{"compound": "AgCu₅Sn₂", "space_group": "#6", "method": "PET-OMAD-S (machine-learned potential)", "formation energy [eV/atom]": 0.01}
{"compound": "ordered CdSe₀.₅Te₀.₅", "space_group": "#164", "method": "PET-MAD-S 1.6 (machine-learned potential)", "formation energy [eV/atom]": -0.52}
{"compound": "Cd₃SSe₅Sn₂Zn", "space_group": "#156", "method": "PBE", "electron effective mass m* [m₀]": 0.23}
{"compound": "B11 CuTi", "measured": "volume 14.22 Å³/atom (diffraction)", "method": "EAM (force field)", "V/N [Å3/atom]": 14.8}